Calculated properties

Task: estimate the PBE result for PdAuSn8 (space group C222).
Answer: unit-cell edge length a 6.636 Å, b lattice parameter 11.79 Å, length of lattice vector c 6.551 Å, density 8.118 g/cm^3, average distance from each atom to its closest neighbor 2.842 Å and smallest interatomic separation 2.829 Å

Task: estimate the PBE result for Ag substituting for Ni in RuCoNi2Si8 (space group Cmmm) (1 in 4).
Answer: unit-cell edge length a 7.908 Å, b lattice parameter 10.97 Å, length of lattice vector c 3.928 Å, average of the 8 shortest interatomic distances from the doping site 2.545 Å and volume change per atom 4.032 %

Q: What does PBE give for Al substituting for Si in tetragonal WSi2 (space group I4/mmm) (1 in 18)?
A: The unit-cell edge length a is 3.228 Å, the length of lattice vector c is 7.906 Å, the average of the 10 shortest interatomic distances from the doping site is 2.653 Å and the volume change per atom is 0.574 %.

Q: What does r2SCAN give for an indium substitutional on aluminum (In_Al) (site 1 of 5) in ordered AlP0.2As0.8 (space group R3m) (1-in-15 replacement)?
A: The unit-cell edge length a is 4.003 Å, the length of lattice vector c is 49.05 Å, the average of the 4 shortest interatomic distances from the doping site is 2.600 Å and the volume change per atom is 1.442 %.

Q: What does PBEsol give for Bi substituting for Si (next to 8 Ni and 3 Pt) in Pt3Ni5Si4 (space group P3m1) (25% Bi)?
A: The unit-cell edge length a is 3.872 Å, the length of lattice vector c is 12.85 Å, the average of the 11 shortest interatomic distances from the doping site is 2.990 Å and the volume change per atom is 13.20 %.

Q: What does PBE give for a phosphorus substitutional on oxygen (P_O) in infinite-layer SrFeO2 (space group P4/mmm) (doped with 6.25% phosphorus)?
A: The unit-cell edge length a is 3.979 Å, the length of lattice vector c is 3.582 Å, the average of the 2 shortest interatomic distances from the doping site is 2.128 Å and the volume change per atom is 4.788 %.

Task: estimate the PBEsol result for Si4GeC3 (space group P-43m).
Answer: unit-cell edge length a 4.655 Å

When Cu2HgSiTe4 (I-42m) is measured, a = 6.092, c = 11.831 Å (stannite, 300 K).
Task: estimate the PBE result for stannite Cu2HgSiTe4.
Answer: unit-cell edge length a 6.223 Å and length of lattice vector c 11.94 Å

Q: What does PBEsol give for a selenium substitutional on antimony (Se_Sb) (site 2 of 4) in InGa6Sb7 (space group Imm2) (doped with 14.3% selenium)?
A: The unit-cell edge length a is 4.451 Å, the b lattice parameter is 30.19 Å, the length of lattice vector c is 6.070 Å, the average of the 4 shortest interatomic distances from the doping site is 2.563 Å and the volume change per atom is -0.825 %.

Q: What does r2SCAN give for a phosphorus substitutional on sulfur (P_S) (site 2 of 2) in ordered PbS0.8Se0.2 (space group Immm) (doped with 12.5% phosphorus)?
A: The unit-cell edge length a is 4.218 Å, the b lattice parameter is 5.990 Å, the length of lattice vector c is 21.30 Å, the average of the 6 shortest interatomic distances from the doping site is 2.913 Å and the volume change per atom is -1.206 %.

Task: estimate the PBEsol result for Fe2Co5 (space group C2/m).
Answer: unit-cell edge length a 8.159 Å, b lattice parameter 2.469 Å, length of lattice vector c 7.460 Å, density 9.030 g/cm^3, average distance from each atom to its closest neighbor 2.441 Å and β angle of the conventional unit cell 95.92 °

Q: What does PBEsol give for TiMo2RuN2 (space group Imm2)?
A: The unit-cell edge length a is 4.173 Å, the b lattice parameter is 4.179 Å, the length of lattice vector c is 7.939 Å, the density is 8.847 g/cm^3, the average distance from each atom to its closest neighbor is 2.057 Å and the smallest interatomic separation is 2.009 Å.

Task: estimate the r2SCAN result for a carbon substitutional on nitrogen (C_N) (next to 1 Ti and 5 Zr) in ordered Zr0.4Ti0.6N (space group I4/mmm) (doped with 20% carbon).
Answer: unit-cell edge length a 3.145 Å, length of lattice vector c 21.96 Å, average of the 6 shortest interatomic distances from the doping site 2.245 Å and volume change per atom 1.721 %

In the lab, C (R-3m) shows a = 2.456, c = 10.044 Å (β-graphite (rhombohedral, 3R)).
Task: estimate the r2SCAN+rVV10 result for rhombohedral graphite (C) (space group R-3m).
Answer: unit-cell edge length a 2.457 Å and length of lattice vector c 10.03 Å

Q: What does PBE give for an iodine substitutional on tellurium (I_Te) (site 3 of 5) in As2Sb2SeTe5 (space group Cm) (1-in-15 replacement)?
A: The unit-cell edge length a is 7.331 Å, the b lattice parameter is 4.183 Å, the length of lattice vector c is 20.33 Å, the average of the 6 shortest interatomic distances from the doping site is 3.248 Å and the volume change per atom is 0.952 %.

Experimentally, unstrained HfS2 (1T, P-3m1) has a = 3.63, c = 5.854 Å.
Task: estimate the PBE+D3(BJ) result for 1T-HfS2 (space group P-3m1) (ε_biaxial = +3%, strain plane (0001)).
Answer: unit-cell edge length a 3.706 Å and length of lattice vector c 5.686 Å